compound; space group; case; theory; remark; result; measured
Ag1 Cu2 Ru1; P3m1, No. 156; -; SevenNet-0 (machine-learned potential); -; "elastic stiffness coefficient c44 12.84 GPa; Poisson's ratio (Voigt–Reuss–Hill average) 0.405; isotropic aggregate VP 3.877 km s⁻¹; S-wave velocity of the polycrystalline material 1.547 km s⁻¹; Debye temperature derived from elastic moduli 216.3 K"; -
MAX-phase Ti2CGe; -; -; PBE; doubtful; mean density of states in a window of roughly ±0.2 eV centred on EF 0.393 states/eV per atom; -
LiCu2Si; Fm-3m; -; PBEsol; -; "elastic stiffness coefficient c44 106.1 GPa; Poisson's ratio (Voigt–Reuss–Hill average) 0.277; isotropic aggregate VP 5.851 km s⁻¹; S-wave velocity of the polycrystalline material 3.249 km s⁻¹; Debye temperature derived from elastic moduli 477.4 K"; -
MgTe; F-43m; -; PBE; -; mean atomic volume 34.5 Å³ per atom; MgTe (P63mc): volume 32.42 Å³/atom (diffraction)
InBPSb; R3m; +3% biaxial strain in the (0001) plane, other dimensions held; HSE06@PBE; -; theoretical energy gap 0.99 eV; -
ordered MgAgSb0.75As0.25; P-43m, No. 215; -; PET-OMAD-S (machine-learned potential); -; B0 65 GPa; -
ordered LaSb0.75P0.25; Pm-3m, No. 221; -; PBE; -; theoretical energy gap 0.00 eV; -
cubic AlP; -; at 6 GPa; HSE06; -; theoretical smallest direct gap 4.675 eV; AlP (zincblende, F-43m) at ambient pressure: smallest direct gap 3.62 eV (300 K, excitonic gap, photoluminescence)
fcc Pd; -; +2.4% uniaxial strain along [001]; PBE; -; mean atomic volume 15.4 Å³ per atom; unstrained Pd (Fm-3m): volume 14.75 Å³/atom (diffraction)
AlHfCN; R3m; -; MACE-MPA-0 (machine-learned potential); -; "elastic stiffness coefficient c11 431.0 GPa; elastic stiffness coefficient c12 187.2 GPa; elastic stiffness coefficient c13 98.02 GPa; elastic stiffness coefficient c33 470.8 GPa; elastic stiffness coefficient c44 34.78 GPa"; -
C2 Mo1 Ta1; R3m, No. 160; -; PET-MAD-S 1.6 (machine-learned potential); -; B0 226 GPa; -
Ca1 Ge2 Ru2; I4/mmm, No. 139; -; PET-OMAD-S (machine-learned potential); -; "elastic stiffness coefficient c44 48.92 GPa; Poisson's ratio (Voigt–Reuss–Hill average) 0.296; isotropic aggregate VP 4.934 km s⁻¹; S-wave velocity of the polycrystalline material 2.654 km s⁻¹; Debye temperature derived from elastic moduli 338.6 K"; -
CuAu-ordered GaAlAs2; P-4m2; -3.6% uniaxial strain along [001], other dimensions held; GFN1-xTB (tight binding); -; "ΔE vs. the undeformed cell 8.143 meV per atom; uniaxial stress (+ tensile, − compressive) -3.228 GPa"; -
ordered Cs0.75K0.25Cl; Pm-3m, No. 221; -; PBEsol; -; "S-wave velocity of the polycrystalline material 1.522 km s⁻¹; Debye temperature derived from elastic moduli 149.1 K"; -
antifluorite Na2Se; -; -; PBE; doubtful; reciprocal of the direction-averaged inverse hole effective mass 0.765 m_e; -
low quartz (SiO2); -; +2.4% biaxial strain in the (0001) plane; PBE; -; "ΔE vs. the undeformed cell 3.742 meV per atom; mean in-plane stress (negative in compression) 1.816 GPa"; -
MgGeN2; P3m1; -1.5% biaxial strain in the (0001) plane; PBEsol; -; "lattice parameter a 3.161 angstrom; unit-cell parameter c 5.408 angstrom; density ρ 4.434 g cm⁻³; avg. NN distance rNN 1.864 angstrom; shortest Mg nearest-neighbour distance 1.973 angstrom; d_max from Mg to its first coordination shell 2.146 angstrom"; unstrained MgGeN2 (Pna21): density 4.41 g/cm³ (X-ray density, X-ray powder diffraction)
ordered Zr0.25Ti0.75NiSn; P-43m, No. 215; -; PBE; -; B0 125 GPa; -
B2 C1 Li2 Y1; I4/mmm, No. 139; -; PET-OMat-S (machine-learned potential); -; formation energy from the elements -0.21 eV per atom; -
RuPtAgGa; F-43m; -; rVV10; without LO-TO splitting; highest Γ-point phonon frequency 198 cm⁻¹; -
Al1 Li2 Pt1; F-43m, No. 216; -; PBEsol; -; "mean density of states in a window of roughly ±0.2 eV centred on EF 0.338 states/eV per atom; average electron speed at the Fermi level 8.659 10⁵ m/s; GH 41.08 GPa; E_Hill 107.2 GPa; elastic stiffness coefficient c11 118.5 GPa; elastic stiffness coefficient c12 78.42 GPa"; -
antiperovskite La3InN; Pm-3m, No. 221; -; PBEsol; -; "density ρ 6.968 g cm⁻³; avg. NN distance rNN 2.743 angstrom; lattice parameter a 5.066 angstrom; average nearest-neighbor distance at the 2-coordinate La site 2.533 angstrom"; density 6.821 g/cm³ (cubic, calculated from X-ray lattice parameter), a = 5.128 Å
ordered Cd0.5Hg0.5S; P-4m2, No. 115; -; MS2; -; mean atomic volume 25.7 Å³ per atom; -
AlB2-type TaB2; P6/mmm; -1.2% uniaxial strain along [11-20]; PBEsol; -; "mean density of states in a window of roughly ±0.2 eV centred on EF 0.336 states/eV per atom; average electron speed at the Fermi level 8.792 10⁵ m/s; Drude plasma energy ħω_p averaged over directions 9.236 eV; direction-averaged ρλ 5.778 10⁻¹⁶ Ω m²; ΔE vs. the undeformed cell 2.085 meV per atom; uniaxial stress (+ tensile, − compressive) -6.399 GPa"; -